DFT results

crystal & symmetry & system & method & result & experimental value \\
\hline
zirconium diphosphide & P6/mmm, hexagonal & - & r2SCAN meta-GGA & ρ 5.175 g/cm^3; average nearest-neighbor distance ⟨d_NN⟩ 2.541 angstrom; lattice parameter a 4.083 angstrom; cell length c 3.404 angstrom; avg. NN distance at the P site (3 neighbors) 2.357 angstrom & ZrP2 (Pnma): density 5.098 g/cm³ (X-ray) \\
lithium aluminum ditelluride & I-42d, tetragonal & - & DFT (PBEsol) & ρ 4.064 g/cm^3; average nearest-neighbor distance ⟨d_NN⟩ 2.653 angstrom; lattice parameter a 6.341 angstrom; cell length c 11.75 angstrom; avg. NN distance at the Li site (4 neighbors) 2.739 angstrom & a = 6.351, c = 11.691 Å \\
potassium iododichloride & R-3m, rhombohedral & - & r2SCAN meta-GGA & ρ 3.041 g/cm^3; average nearest-neighbor distance ⟨d_NN⟩ 2.781 angstrom; lattice parameter a 5.940 angstrom; cell length c 12.70 angstrom; avg. NN distance at the K site (8 neighbors) 3.542 angstrom & - \\
Na3Li5O4 & P-43m, cubic & - & DFT (PBEsol) & ρ 2.203 g/cm^3; average nearest-neighbor distance ⟨d_NN⟩ 2.135 angstrom; lattice parameter a 5.019 angstrom; mean Li–neighbor distance (4 nearest neighbors) 2.151 angstrom; mean Na–neighbor distance (4 nearest neighbors) 2.215 angstrom & - \\
NbTiCN & P3m1 & - & DFT (PBEsol) & ρ 6.514 g/cm^3; average nearest-neighbor distance ⟨d_NN⟩ 2.179 angstrom; lattice parameter a 3.028 angstrom; cell length c 5.355 angstrom; avg. NN distance at the Ti site (6 neighbors) 2.167 angstrom & - \\
CsCl-type TiRu & - & under biaxial strain of +2% in the (110) plane & DFT (PBEsol) & ρ 8.554 g/cm^3; average nearest-neighbor distance ⟨d_NN⟩ 2.626 angstrom; shortest Ru–neighbor distance in the first coordination shell 2.626 angstrom; maximum first-shell bond length around ruthenium 2.691 angstrom; strain component in the direction normal to (110) -1.686 % & - \\
copper & Fm-3m, cubic & under biaxial strain of +2.25% in the (001) plane & DFT (PBEsol) & ρ 9.245 g/cm^3; average nearest-neighbor distance ⟨d_NN⟩ 2.505 angstrom; shortest Cu–neighbor distance in the first coordination shell 2.505 angstrom; maximum first-shell bond length around copper 2.576 angstrom; strain component in the direction normal to (001) -3.439 % & unstrained Cu (fcc, Fm-3m): density 8.94 g/cm³ \\
Cu2TlS2 & I4/mmm, tetragonal & - & DFT (PBEsol) & ρ 7.177 g/cm^3; average nearest-neighbor distance ⟨d_NN⟩ 2.508 angstrom; lattice parameter a 3.700 angstrom; cell length c 13.37 angstrom; avg. NN distance at the Cu site (4 neighbors) 2.320 angstrom & a = 3.777, c = 13.379 Å (diffraction) \\
BAlN2 & P3m1 & - & DFT (PBEsol) & ρ 3.330 g/cm^3; average nearest-neighbor distance ⟨d_NN⟩ 1.641 angstrom; lattice parameter a 2.850 angstrom; cell length c 4.664 angstrom; avg. NN distance at the B site (4 neighbors) 1.676 angstrom & - \\
Sr4S3O & Pm-3m & - & DFT (PBEsol) & ρ 3.890 g/cm^3; average nearest-neighbor distance ⟨d_NN⟩ 2.912 angstrom; lattice parameter a 5.824 angstrom; mean O–neighbor distance (6 nearest neighbors) 2.912 angstrom; mean S–neighbor distance (6 nearest neighbors) 2.912 angstrom & - \\
Pt2Ga3 & P-3m1, trigonal & - & DFT (PBEsol) & ρ 12.23 g/cm^3; average nearest-neighbor distance ⟨d_NN⟩ 2.524 angstrom; lattice parameter a 4.244 angstrom; cell length c 5.219 angstrom; mean first-shell distance ⟨R⟩ for the Ga site 2.771 angstrom & a = 4.22, c = 5.17 Å (D5_13) \\
BaLi5 & P6/mmm, hexagonal & - & DFT (PBEsol) & ρ 1.694 g/cm^3; average nearest-neighbor distance ⟨d_NN⟩ 3.144 angstrom; lattice parameter a 6.323 angstrom; cell length c 4.870 angstrom; mean first-shell distance ⟨R⟩ for the Li site 3.082 angstrom & - \\
molybdenum diboride & P63/mmc, hexagonal & - & DFT (PBEsol) & ρ 6.930 g/cm^3; average nearest-neighbor distance ⟨d_NN⟩ 1.944 angstrom; lattice parameter a 2.907 angstrom; cell length c 7.699 angstrom; avg. NN distance at the Mo site (8 neighbors) 2.303 angstrom & MoB2 (hexagonal, P6/mmm): density 7.8 g/cm³ \\
zinc telluride & R3m, rhombohedral & - & DFT (PBEsol) & ρ 5.734 g/cm^3; average nearest-neighbor distance ⟨d_NN⟩ 2.627 angstrom; lattice parameter a 4.293 angstrom; cell length c 10.51 angstrom; shortest interatomic distance involving Zn 2.627 angstrom & ZnTe (zincblende, F-43m): density 5.636 g/cm³ \\
caesium calcium hydride & Pm-3m, cubic & - & DFT (PBEsol) & ρ 3.128 g/cm^3; average nearest-neighbor distance ⟨d_NN⟩ 2.457 angstrom; lattice parameter a 4.537 angstrom; avg. NN distance at the H site (2 neighbors) 2.269 angstrom & a = 4.617 Å (powder diffraction) \\
Al4Sb3P & P-43m, cubic & - & DFT (PBEsol) & ρ 3.898 g/cm^3; average nearest-neighbor distance ⟨d_NN⟩ 2.518 angstrom; lattice parameter a 5.989 angstrom; mean P–neighbor distance (4 nearest neighbors) 2.439 angstrom; mean Sb–neighbor distance (4 nearest neighbors) 2.649 angstrom & - \\